Calculated properties

ThB4O8 (C2/m), (11-2) surface | r2SCAN | surface energy γ 0.8 J m⁻²
copper metavanadate (CuV2O6) (#55), (010) face | r2SCAN | surface energy γ 0.3 J m⁻²
Pb15RhS32 (#5) | HSE06 (remark: the magnetic order is undecided) | net magnetization 0.0 μ_B/atom
Hf5Sn4 (#193) | r2SCAN | shear modulus G 69 GPa | E 174 GPa
CaScPd6 (P4/mmm) | r2SCAN | mass density 9.15 g/cm3 | decomposition energy (negative if stable) 25 meV per atom | cohesive energy 4.53 eV atom⁻¹ | Fermi-level density of states 0.73 per eV per atom
Ni2PdTe2(001) surface (#11), slab: large | r2SCAN | r²SCAN adsorption energy of F 0.65 eV
Nb3Au (#129) | PBEsol | mass density 11.36 g/cm3 | decomposition energy (negative if stable) 26 meV per atom | Fermi-level density of states 0.84 per eV per atom
LaCoGa (#12) | r2SCAN | mass density 7.41 g/cm3 | decomposition energy (negative if stable) 57 meV per atom | cohesive energy 4.24 eV atom⁻¹
Ru4Zn2Si3 (#139) | r2SCAN | atomic volume 13 Å3/atom
KNpO4 (#65) | HSE06 | calculated Eg 2.9 eV
TbNiB (P4/nmm) | r2SCAN (remark: 4f moments left out; the magnetic order is undecided) | net magnetization 0.1 μ_B/atom
calcium fluoride (CaF2) (#189) | r²SCAN+rVV10 | formation enthalpy -4.3 eV atom⁻¹ [measured: CaF2 (fluorite, Fm-3m): formation enthalpy = -1214 kJ/mol (298 K)]
Mn2TiO6 (#58), point defect V_O (q = 0) | r2SCAN | change in total supercell magnetisation on introducing a vacancy 2 μB
ordered Ba0.5Sr0.5Cu (#59) | r2SCAN | mass density 4.58 g/cm3 | decomposition energy (negative if stable) 47 meV per atom | cohesive energy 2.92 eV atom⁻¹ | Fermi-level density of states 0.52 per eV per atom
Ba3Ca3CuSb2(11-20) surface (#189) | r2SCAN | surface energy γ 0.6 J m⁻²
ordered Mg0.2Zn0.8S (#156) | HSE06 | calculated direct band gap 3.45 eV
LiZn3InS5 (P1) | r²SCAN+rVV10 | mass density 3.88 g/cm3 | decomposition energy (negative if stable) 13 meV per atom | cohesive energy 3.49 eV atom⁻¹
molybdenum tetraboride (MoB4) (#194), (20-21) face | r²SCAN+rVV10 | surface energy γ 3.2 J m⁻²
Co2Pd2Pt (Cmcm) | r2SCAN | net magnetization 1.1 μ_B/atom
Cu2HgGeTe2Se2(100) surface (#5) | r²SCAN+rVV10 | VBM depth below vacuum 4.9 eV
NaBa2Sr2SiS4 (#82), point defect V_S (q = 0) | r2SCAN | change in total supercell magnetisation on introducing a vacancy 0.00 μB
Ti2VW (Fm-3m), (100) surface | r²SCAN+rVV10 | surface energy γ 2.6 J m⁻²
gallium(III) telluride (Ga2Te3) (#203) | HSE06 | calculated direct band gap 1.15 eV
HfZrWC3 (P63mc) | r2SCAN | shear modulus G 206 GPa | E 499 GPa [measured: HfZrWC3 (alloy, Fm-3m): Young's modulus = 443 GPa (ultrasonic)]